How well do first-principles methods describe Ag2UW2O10 (Pnma)?

### Volume
| source | value | notes |
|---|---|---|
| r2SCAN | 13.48 Å³/atom | calculated |
| measured | 13.56 Å³/atom | diffraction |